DFT results

| Compound | Space group | Case | observed | Method | Remark | Calculated band gap [eV] |
|---|---|---|---|---|---|---|
| Rh3Pd | #44 | constrained to the Co3Pd lattice | - | DFT-PBEsol | - | 0.00 |
| In6S7 | P21/m | +1.6% uniaxial strain along [010], other dimensions held | unstrained In6S7 (P21/m): band gap 0.93 eV (optical band-edge spectroscopy) | DFT-PBEsol | doubtful: the gap is so narrow that the bands may be crossed or inverted | 0.07 |
| Cu2SiSe3 | #9 | under biaxial strain of -2.4% in the (010) plane | - | N12-SX | - | 1.64 |
| Tl4SiGeS10 | P1 | - | - | DFT (r2SCAN) | - | 1.35 |
| Cr3Ni | #223 | under biaxial strain of +0.5% in the (001) plane | - | DFT (r2SCAN) | - | 0.00 |
| Ga4AlB3P8 | #25 | - | - | r2SCAN0 | - | 2.01 |
| PbAg2GeO4 | I222 | at 16 GPa | - | DFT (r2SCAN) | - | 1.01 |
| Sc2Cr2CSi2 | C2/m | at 4 GPa | - | DFT (LDA) | - | 0.00 |
| Cs3AuGe4 | #59 | -1% uniaxial strain parallel to [010] | - | BLYP | - | 0.96 |
| C4H10N4S2 | P21/c | - | - | HSE06+D3 | - | 4.70 |
| Zr2TiNi2Si3 | #36 | - | - | optPBE-vdW | - | 0.00 |
| CS2 | #64 | under biaxial strain of -2.4% in the (001) plane | - | HLE16 | - | 3.79 |